DFT results

Cd4 S1 Te3 [R3m, rhombohedral]; MACE-MPA-0 (machine-learned potential); G_VRH 12.34 GPa; VRH Young's modulus 33.21 GPa; elastic modulus C11 56.02 GPa; elastic modulus C12 26.64 GPa; elastic modulus C13 23.12 GPa; elastic modulus C33 64.30 GPa
Cd3 Mn2 Zr1 [P4/mmm, tetragonal]; MACE-MPA-0 (machine-learned potential) (remark: doubtful: it relaxed to a cell whose proportions differ from the given one's by over 8%); G_VRH 29.69 GPa; VRH Young's modulus 79.12 GPa; frequency of the highest optical mode at Γ in the computed cell 183.1 cm^-1; ν_VRH 0.333; speed of sound (longitudinal, polycrystalline) 3.902 km/s; speed of sound (shear waves, polycrystal) 1.954 km/s
Al2 Mg1 Pt5 [I4/mmm, tetragonal]; PET-OMat-S (machine-learned potential); G_VRH 74.07 GPa; VRH Young's modulus 194.8 GPa; elastic modulus C11 256.0 GPa; elastic modulus C12 133.4 GPa; elastic modulus C13 140.7 GPa; elastic modulus C33 234.7 GPa
Cd1 Nd1 Rh2 [Pmma, orthorhombic]; MACE-MPA-0 (machine-learned potential); G_VRH 29.07 GPa; VRH Young's modulus 76.25 GPa; ν_VRH 0.311; speed of sound (longitudinal, polycrystalline) 3.433 km/s; speed of sound (shear waves, polycrystal) 1.797 km/s; θD^el 215.8 K
Ir1 Rh6 Zn1 [P4/mmm, tetragonal]; r2SCAN meta-GGA; G_VRH 138.5 GPa; VRH Young's modulus 353.6 GPa; elastic modulus C11 414.2 GPa; elastic modulus C12 194.3 GPa; elastic modulus C13 193.0 GPa; elastic modulus C33 386.6 GPa
Co1 Sb1 Te1 [Pmn21, orthorhombic]; MACE-MPA-0 (machine-learned potential); G_VRH 57.31 GPa; VRH Young's modulus 143.5 GPa; ν_VRH 0.252; speed of sound (longitudinal, polycrystalline) 4.636 km/s; speed of sound (shear waves, polycrystal) 2.668 km/s; θD^el 318.7 K
Sb4 Te3 [R-3m, rhombohedral]; r2SCAN meta-GGA; G_VRH 16.91 GPa; VRH Young's modulus 41.87 GPa; elastic modulus C11 74.48 GPa; elastic modulus C12 23.18 GPa; elastic modulus C13 19.18 GPa; elastic modulus C33 20.82 GPa
Rh1 Se2 Tl1 [R-3m, rhombohedral]; PET-OMat-S (machine-learned potential); G_VRH 20.85 GPa; VRH Young's modulus 54.31 GPa; elastic modulus C11 97.36 GPa; elastic modulus C12 28.22 GPa; elastic modulus C13 34.63 GPa; elastic modulus C33 46.72 GPa
Ga3 Hf1 Pt4 Sr2 [P-4m2, tetragonal]; SevenNet-l3i5 (machine-learned potential); G_VRH 19.40 GPa; VRH Young's modulus 54.61 GPa; elastic modulus C11 114.9 GPa; elastic modulus C12 76.62 GPa; elastic modulus C13 94.13 GPa; elastic modulus C33 145.0 GPa
SrCaIr3Rh [R-3m], R-3m order with 75% unlike pairs; PET-OMat-S (machine-learned potential); G_VRH 49.43 GPa; VRH Young's modulus 132.9 GPa; frequency of the highest optical mode at Γ in the computed cell 215.5 cm^-1; energy relative to the R3m ordering -1.049 meV per atom; ν_VRH 0.344; speed of sound (longitudinal, polycrystalline) 4.180 km/s
cubic cesium lead tribromide [Pm-3m, cubic]; PET-MAD-S 1.6 (machine-learned potential); G_VRH 8.35 GPa; VRH Young's modulus 21.98 GPa; elastic modulus C11 44.29 GPa; elastic modulus C12 7.71 GPa; elastic modulus C44 4.64 GPa; ν_VRH 0.316; vs lab value: C44 2.45 GPa (at 420 K, by inelastic neutron scattering, on a single crystal); CsPbBr3 (Pnma): Young's modulus 15.8 GPa
Al4 Ni1 Pt2 [R-3m, rhombohedral]; PET-OMat-S (machine-learned potential); G_VRH 68.18 GPa; VRH Young's modulus 177.1 GPa; elastic modulus C11 252.3 GPa; elastic modulus C12 107.5 GPa; elastic modulus C13 87.78 GPa; elastic modulus C33 249.0 GPa
Zr2V6SiGe3 [C2]; MACE-MPA-0 (machine-learned potential); G_VRH 75.91 GPa; VRH Young's modulus 194.1 GPa; ν_VRH 0.279; speed of sound (longitudinal, polycrystalline) 6.140 km/s; speed of sound (shear waves, polycrystal) 3.401 km/s; θD^el 452.6 K
Gd3 In1 Mg2 [Cmmm, orthorhombic]; MACE-MPA-0 (machine-learned potential); G_VRH 21.14 GPa; VRH Young's modulus 54.83 GPa; ν_VRH 0.297; speed of sound (longitudinal, polycrystalline) 3.394 km/s; speed of sound (shear waves, polycrystal) 1.825 km/s; θD^el 200.5 K
Ag1 Ti1 Zn2 [Fm-3m, cubic]; MACE-MPA-0 (machine-learned potential); G_VRH 56.19 GPa; VRH Young's modulus 141.8 GPa; elastic modulus C11 141.8 GPa; elastic modulus C12 77.86 GPa; elastic modulus C44 81.92 GPa; ν_VRH 0.262
In2 Sb5 [R-3m, rhombohedral]; PET-OMAD-S (machine-learned potential); G_VRH 8.61 GPa; VRH Young's modulus 24.45 GPa; elastic modulus C11 77.51 GPa; elastic modulus C12 50.66 GPa; elastic modulus C13 41.55 GPa; elastic modulus C33 52.00 GPa
As2 Cd1 K4 [R-3m, rhombohedral]; r2SCAN meta-GGA; G_VRH 7.85 GPa; VRH Young's modulus 20.26 GPa; elastic modulus C11 28.94 GPa; elastic modulus C12 9.44 GPa; elastic modulus C13 7.41 GPa
HfCrIr6 [P4/mmm]; MACE-MPA-0 (machine-learned potential); G_VRH 178.2 GPa; VRH Young's modulus 447.9 GPa; elastic modulus C11 493.2 GPa; elastic modulus C12 216.1 GPa; elastic modulus C13 213.4 GPa; elastic modulus C33 485.5 GPa
Ba6 Mn2 N6 O1 [R-3, rhombohedral]; PET-OMat-S (machine-learned potential); G_VRH 26.36 GPa; VRH Young's modulus 67.04 GPa; elastic modulus C11 93.87 GPa; elastic modulus C12 29.08 GPa; elastic modulus C13 31.01 GPa; elastic modulus C33 73.10 GPa
Y4CoRh5Sn4 [Pm]; PET-OMat-S (machine-learned potential); G_VRH 48.97 GPa; VRH Young's modulus 127.5 GPa; ν_VRH 0.302; speed of sound (longitudinal, polycrystalline) 4.575 km/s; speed of sound (shear waves, polycrystal) 2.438 km/s; θD^el 297.7 K
Cl6 In1 Mg1 Ti1 [P312, trigonal], with the lattice vectors of InCdTiCl6; DFT (PBEsol); G_VRH 8.67 GPa; VRH Young's modulus 22.25 GPa; elastic modulus C11 42.12 GPa; elastic modulus C12 17.87 GPa; elastic modulus C13 10.15 GPa; elastic modulus C33 15.86 GPa
Ge2 Ni1 Ru1 Sm1 [I-4m2, tetragonal]; MACE-MPA-0 (machine-learned potential); G_VRH 50.61 GPa; VRH Young's modulus 130.6 GPa; elastic modulus C11 162.0 GPa; elastic modulus C12 61.27 GPa; elastic modulus C13 84.65 GPa; elastic modulus C33 150.3 GPa
Hg3 Te5 Zn2 [I-4m2, tetragonal]; PET-OMat-S+D3(BJ) (machine-learned potential); G_VRH 15.27 GPa; VRH Young's modulus 40.90 GPa; elastic modulus C11 66.92 GPa; elastic modulus C12 22.90 GPa; elastic modulus C13 36.74 GPa; elastic modulus C33 53.96 GPa
Ag2 Mg1 S2 Se1 Si1 Te1 [Cc, monoclinic]; PET-OMat-S (machine-learned potential); G_VRH 8.80 GPa; VRH Young's modulus 22.64 GPa; ν_VRH 0.286; speed of sound (longitudinal, polycrystalline) 2.687 km/s; speed of sound (shear waves, polycrystal) 1.471 km/s; θD^el 161.8 K